Calculated properties

[r²SCAN] Sc5SbSe4 in Immm: enthalpy of formation = -1.7 eV per atom
[the study of a defect (r2SCAN, against HSE06's band edges, with one trapped carrier's self-interaction removed)] rhombohedral perovskite AlLaO3, point defect Li_i: defect formation energy for a midgap Fermi level, minimized over the allowed atomic chemical potentials = 1.61 eV, interstitial incorporation energy of lithium from its elemental phase, with the Fermi level at the centre of the band gap = 1.41 eV
[the study of adsorption in HSE06+D4 (starting from r2SCAN's structures)] YPb2Ge in Cmcm, (010) surface: E_ads(O) from HSE06+D4 = -0.02 eV
[r²SCAN] Al3BN4 in Pmn21: magnetic moment per atom = 0.0 μ_B/atom
[r²SCAN] BaSiP2 in I-42d: mass density = 3.82 g/cm3, cohesive energy (E_coh) = 4.22 eV per atom
[r2SCAN+rVV10] (101) Os2ErHoB4 surface in P21/m: surface energy σ = 2.4 J/m²
[r²SCAN] Al4ScY3O12 in Pm: calculated bandgap = 5.2 eV
[HSE] α-quartz GeO2: calculated minimum direct band gap = 5.42 eV, calculated fundamental gap including spin–orbit effects = 5.37 eV [measured: band gap 6.6 eV (hexagonal, quartz type)]
[r²SCAN] Pb4Re6O19 in I23: V/N = 14 Å^3/atom
[r2SCAN+rVV10] Al4Cd2S7 in Cmm2: magnetic moment per atom = 0.0 μ_B/atom
[RPBE] LaNiAsO in P4/nmm, (110) surface (remark: on (110), nearest to Ni): DFT-RPBE H2 dissociation barrier starting from the gas-phase molecule = 0.53 eV, E_TS for H2 dissociation in RPBE = 0.53 eV, dissociative chemisorption energy of H2 with fragments on neighbouring sites at the RPBE level = 0.24 eV
[r²SCAN] PrIrGe in P4/nmm, face: (0 0 1): {001} Wulff area fraction = 47 %
[r2SCAN+rVV10] AsSeF in Pmn21: magnetic moment per atom = 0.0 μ_B/atom
[r²SCAN] Na2Pd5AlI2Br2 in I4/mmm: magnetic moment per atom = 0.0 μ_B/atom
[r²SCAN] Zn6Pd2Rh6Te in P-4m2: calculated bandgap = 0.0 eV
[r²SCAN] K2CuBi in Cmcm: V/N = 34 Å^3/atom
[r2SCAN+rVV10] Be3SiPS2Br3 in I212121: V/N = 20 Å^3/atom
[the study of a defect in HSE06 (with r2SCAN's lattice and size correction)] TiCa2GeO6 in P21/c, point defect Sb_Ti: ionisation energy of the Sb donor (E_CBM − E_D) from HSE06 = 0.62 eV, acceptor transition level of the defect above the valence band maximum (HSE06) = 4.60 eV, deepest defect transition level measured from the nearer of the VBM and CBM (HSE06) = 0.62 eV
[r²SCAN] Al8La7SrO24 in Pm-3m: V/N = 11 Å^3/atom
[r²SCAN] Na15Mg4Al7Sn4O30 in C2: V/N = 10 Å^3/atom
[r²SCAN] AlFe in P21/m, spin-unpolarized: enthalpy of formation = 0.0 eV per atom [measured: AlFe (Pm-3m): formation enthalpy -50 kJ/mol (thermochemical measurement)]
[r²SCAN] TiGa3 in Pm-3m: ⟨γ⟩_Wulff = 0.42 J/m², flatness of the equilibrium crystal habit = 1, equilibrium crystal shape (ECS) elongation = 1, formation energy E_f of 5 nm NPs = -0.268 eV per atom
[GGA-PBEsol] Re3TcC2 in Pmn21: shear modulus G = 270 GPa, Young's modulus = 665 GPa
[r²SCAN] (010) SiSe2 surface in Pna21: surface energy σ = 0.5 J/m²
[HSE] Se5S in C2: calculated minimum direct band gap = 2.33 eV, calculated fundamental gap including spin–orbit effects = 2.08 eV
[r²SCAN] CsAg7Bi8F32 in Immm, (101) surface: surface energy σ = 0.3 J/m²
[HSE] Lu3ScO6 in R-3: calculated minimum direct band gap = 5.92 eV, mass density = 8.22 g/cm3, energy above the convex hull of competing phases = -2 meV atom⁻¹
[RPBE] (001) Pd8NaSe4Br8 surface in P-4m2, slab: large (remark: relaxed again to a volume 11% larger than its try's): RPBE E_ad(H2O) = -0.43 eV
[r²SCAN] Pt5Ni6 in P1: largest atomic magnetic moment = 0.99 μB, saturation magnetization = 0.57 T, magnitude of the spin polarization at the Fermi level = 57 %, energy change from FM to the most stable non-FM ordering = 50 meV per magnetic atom
[r²SCAN] (110) Al2AcLaO6 surface in Fm-3m (remark: may be polar): surface energy σ = 4.4 J/m²
[r²SCAN] Ru2B3 in P63/mmc: mass density = 8.33 g/cm3, energy above the convex hull of competing phases = -28 meV atom⁻¹, cohesive energy (E_coh) = 6.59 eV per atom, total density of states (TDOS) at E_F = 0.19 per eV per atom [measured: density 8.32 g/cm³ (hexagonal, theoretical density)]
[r²SCAN] (110) NbGaBa2O6 surface in Fm-3m: surface energy σ = 1.1 J/m²